Computed values

compound, space group, system, theory, remark, result, lab value
CuYS2, I-42d, on the lattice of CuInS2, PBE, -, mean electron mass 1.21 m_e, -
NbTi3Si4, Pmmm, +2.4% biaxial strain in the (001) plane, LDA (VWN), -, density of states within about 0.2 eV of the Fermi level 0.628 states/eV per atom, -
ordered Mg0.5Zn0.5O, P3m1, -, GW (G0W0@PBE), -, theoretical smallest direct gap 3.403 eV, "Mg0.5Zn0.5O (alloy, P63mc): band gap = 4.5 eV (film)"
NiSnBi2O8, C2/m, -, PBE, -, volume 13.8 Å³/atom, -
NiPtCoMn, Pmmm, +4.5% isotropic strain within the (001) plane, PBE, -, "density of states within about 0.2 eV of the Fermi level 1.093 states/eV per atom; mean Fermi velocity 2.951 10⁵ m/s; spin polarisation near the Fermi level -38.09 %; largest spin moment on one atom 3.344 μB; energy relative to the unstrained cell 26.98 meV/atom; mean in-plane stress, positive in tension 7.515 GPa", -
GaInZn3O6, R3m, uniaxial strain ε = +2% along [0001], PBE, doubtful: the differences between the cells may be largely numerical noise or rounding, mean electron mass 0.17 m_e, unstrained GaInZn3O6 (R-3m): electron mass = 0.2 m_e (Seebeck coefficient against carrier density)
ordered Ba0.5Ca0.5ZrO3, P4/mmm, pressurized to 10 GPa, PBE, -, lattice constant a 4.096 Å; lattice constant c 8.186 Å; density 5.511 g/cm³; mean distance to the nearest neighbour 2.202 Å; shortest distance from Zr to its first shell of neighbours 2.002 Å; longest distance from Zr to its first shell of neighbours 2.090 Å, -
ordered WGe0.5Si1.5, C2/m, -, PBEsol, -, energy of formation -0.32 eV/atom, -